DFT results

Q: What does PW91 give for Si4TaTi3 in No. 47 (+2% uniaxial deformation along [001], cell otherwise fixed)?
A: The electronic density of states near the Fermi level (within about 0.2 eV) is 0.559 states/eV per atom.

Task: estimate the HSE06 result for a sheet of WS2 (-1% biaxial strain in its plane).
Answer: E_vac − E_VBM 6.2 eV

Task: estimate the PBEsol result for B2MgO6Zr in No. 148 (-0.75% biaxial strain parallel to (0001)).
Answer: a-axis length 4.721 angstrom, c-axis length 15.20 angstrom, crystallographic density D_x 3.960 g cm⁻³, mean NN distance 1.525 angstrom, minimum distance from Zr to its nearest neighbors 2.101 angstrom and largest Zr–ligand distance in the first coordination shell 2.101 angstrom

Task: estimate the GFN1-xTB (tight binding) result for wurtzite BeSe.
Answer: elastic-constant Debye temperature T_D 513.2 K

Task: estimate the PBEsol result for L11 CuNi in No. 166 (remark: doubtful).
Answer: electronic density of states near the Fermi level (within about 0.2 eV) 0.817 states/eV per atom

Task: estimate the PBEsol result for AlCu2O4Sc in No. 12 (remark: doubtful).
Answer: direction-averaged hole mass m_h (harmonic mean) 5.424 m_0

Task: estimate the rSCAN result for L12 Au3Li (remark: doubtful: it includes the strain energy of another functional's geometry).
Answer: heat of formation -0.3 eV per atom

Task: estimate the PBEsol result for Be2GeLiSi in No. 129.
Answer: electronic density of states near the Fermi level (within about 0.2 eV) 0.213 states/eV per atom

Task: estimate the SevenNet-l3i5 (machine-learned potential) result for AlN2Zr in No. 164.
Answer: bulk modulus 218 GPa

Task: estimate the LDA result for N2SiZn in No. 166.
Answer: bulk modulus 264 GPa

Task: estimate the GLLB-SC result for a nanosheet of MoS3.
Answer: direction-averaged hole mass m_h (harmonic mean) 1.360 m_0

Task: estimate the PBE+U result for Eu2Zn2As3 in C2/m.
Answer: heat of formation -0.8 eV per atom

Task: estimate the PBE+rVV10L result for B1 PbSe (-1% biaxial strain parallel to (001)).
Answer: volume per atom 29 Å³ per atom
When unstrained PbSe (Fm-3m) is measured, the volume is 28.67 Å³/atom (298 K, diffraction).

Q: What does MACE-MPA-0 (machine-learned potential) give for NiPtSi2Sm in No. 107?
A: The elastic stiffness constant C44 is 52.78 GPa.

Q: What does PBEsol give for Bi2La in No. 64 (-2% biaxial strain parallel to (010))?
A: The calculated electronic band gap is 0.0 eV.

Q: What does PBE+U give for Cr3MgO7 in No. 148?
A: The heat of formation is -2.2 eV per atom.